Q: What does HSE06+D3 give for Sc2TeS2 (P-3m1)?
A: The average volume per atom is 21.7 Å³ per atom.

Task: estimate the r2SCAN+rVV10 result for HfZnAl2 (P4/mmm, tetragonal).
Answer: average volume per atom 16.2 Å³ per atom

Task: estimate the phonons at Γ and the response to a field (r2SCAN) result for La3BiS6 (P21/m, monoclinic) (temperature: 900, bands: hse06, carriers: holes, doping: 19).
Answer: static dielectric constant ε_s (AMSET input) 33.1 and effective polar optical phonon energy 29 meV

Q: What does r²SCAN give for Zr4BN3 (Pm-3m, cubic)?
A: The average volume per atom is 12.6 Å³ per atom.

Q: What does Boltzmann equation in the hybrid HSE06, with Be's mass set to 70 give for MgBeSe2 (I-42d, tetragonal) (temperature: 300, mass of: Be, mass: 70.0)?
A: The average lattice thermal conductivity at room temperature from the Boltzmann transport equation (HSE06, mass of one element changed) is 14.38 W/(m·K), the phonon thermal conductivity κ_ph in the best heat-conducting direction at room temperature from HSE06 Boltzmann transport, with the mass of one atomic species altered is 14.59 W/(m·K), the phonon thermal conductivity κ_ph in the lowest-κ direction at room temperature, from the Boltzmann equation with the HSE06 hybrid functional and a modified mass for one element is 13.94 W/(m·K), the κ_ph along the most conductive direction divided by κ_ph along the least conductive at room temperature (Peierls–Boltzmann equation, HSE06, one element's mass artificially changed) is 1.05, the average κ_L without isotope scattering at room temperature (HSE06 BTE, one element's mass modified) is 14.90 W/(m·K) and the average fractional linewidth Γ/ω at room temperature from the HSE06 phonon BTE with a fictitious mass for one atomic species is 0.63 %.

Q: What does r²SCAN give for HfZr3C2 (P-3m1)?
A: The average volume per atom is 17.1 Å³ per atom.

Q: What does r²SCAN give for SrMg2As2 (P-3m1, trigonal)?
A: The lattice thermal conductivity along the a axis at room temperature from the Boltzmann transport equation with r2SCAN is 8.30 W/(m·K), the b-axis lattice thermal conductivity at room temperature from the Boltzmann transport equation with r2SCAN is 8.30 W/(m·K), the phonon thermal conductivity along the c axis at room temperature from r2SCAN Boltzmann transport calculations is 7.65 W/(m·K), the phonon MFP at 50% of cumulative κ_L at room temperature from the Boltzmann transport equation with r2SCAN is 37.5 nm, the mean κ_lat at room temperature with no phonon–isotope scattering (r2SCAN phonon BTE) is 8.18 W/(m·K) and the proportion of the scattering of heat-conducting phonons due to four-phonon processes at room temperature with the r²SCAN meta-GGA is 8.1 %.

Q: What does r2SCAN+rVV10 give for Mg2Ni2Sn (Immm)?
A: The elastic shear modulus is 40 GPa and the elastic modulus is 105 GPa.

Q: What does r²SCAN give for La4Ti3O12 (R-3)?
A: The lattice thermal conductivity along the a axis at room temperature from the Boltzmann transport equation with r2SCAN is 2.88 W/(m·K), the b-axis lattice thermal conductivity at room temperature from the Boltzmann transport equation with r2SCAN is 2.88 W/(m·K), the phonon thermal conductivity along the c axis at room temperature from r2SCAN Boltzmann transport calculations is 2.65 W/(m·K), the phonon MFP at 50% of cumulative κ_L at room temperature from the Boltzmann transport equation with r2SCAN is 24.0 nm, the mean κ_lat at room temperature with no phonon–isotope scattering (r2SCAN phonon BTE) is 2.80 W/(m·K) and the four-phonon contribution to the total scattering rate of heat-carrying phonons at room temperature (BTE, r2SCAN) is 12.1 %.

Q: What does r2SCAN+rVV10, from the optical spectrum give for TaSe2 (P-6m2)?
A: The conduction-electron plasma energy is 2.07 eV.
Measurements on TaSe2 (P63/mmc) find a plasma energy of 0.746 eV (single crystal, along c, polarised reflectivity).

Task: estimate the DD-r2SCANH with spin-orbit coupling result for In2TeS4 (I4/m, tetragonal).
Answer: calculated band gap 2.70 eV

Q: What does r²SCAN give for SnWO4 (P213)?
A: The calculated density is 6.10 g/cc and the E_coh per atom is 5.76 eV/atom.

Task: estimate the r²SCAN result for KMgSb (P4/nmm, tetragonal).
Answer: maximum directional lattice thermal conductivity at room temperature from the Boltzmann transport equation with r2SCAN 4.86 W/(m·K)

Q: What does Boltzmann equation in the hybrid HSE06 give for Hf3SnO8 (P2) (temperature: 300)?
A: The orientationally averaged κ_ph at room temperature from the BTE with HSE06 force constants is 12.17 W/(m·K), the HSE06 Boltzmann-transport lattice thermal conductivity κ_l along the poorest-conducting direction at room temperature is 9.16 W/(m·K), the κ_L anisotropy (max/min) at room temperature from the HSE06 phonon BTE is 1.52, the HSE06-BTE average phonon linewidth normalized by frequency at room temperature is 1.30 % and the relative coherence contribution to the lattice thermal conductivity at room temperature (BTE, HSE06) is 3.00 %.

Task: estimate the r2SCAN+rVV10 result for ScPtGe (Pnma, orthorhombic).
Answer: formation energy from the elements -1.15 eV/atom

Q: What does r²SCAN give for ordered Hf0.5Zr0.5 (P-6m2, hexagonal)?
A: The magnetic moment per atom is 0.00 μ_B/atom.

Q: What does r2SCAN+U give for Na2Ti3Cl8 (R-3m)?
A: The elastic shear modulus is 10 GPa and the elastic modulus is 26 GPa.

Q: What does r2SCAN+rVV10 give for a (100) slab of BaAg2SiS4 (I-42m, tetragonal)?
A: The surface energy per unit area is 0.52 J/m2.

Q: What does r²SCAN give for Nb8V (I4/mmm, tetragonal)?
A: The magnetic moment per atom is 0.00 μ_B/atom.

Task: estimate the r²SCAN result for Be2InSbN4 (Pmn21, orthorhombic).
Answer: formation energy from the elements -0.39 eV/atom

Task: estimate the r²SCAN result for CaZrN2 (R-3m, rhombohedral).
Answer: calculated density 4.98 g/cc, energy above the lowest-energy combination of other phases -158 meV per atom and E_coh per atom 6.10 eV/atom

Task: estimate the r²SCAN result for a (331) slab of ordered AlSb0.125As0.875 (F-43m, cubic) (remark: may be polar).
Answer: surface energy per unit area 1.03 J/m2

Task: estimate the r2SCAN+U result for Cd2Pd3O8 (C2/m, monoclinic).
Answer: formation energy from the elements -0.86 eV/atom

Q: What does r2SCAN+rVV10 give for Pd3Se2 (R32, rhombohedral)?
A: The formation energy from the elements is -0.30 eV/atom.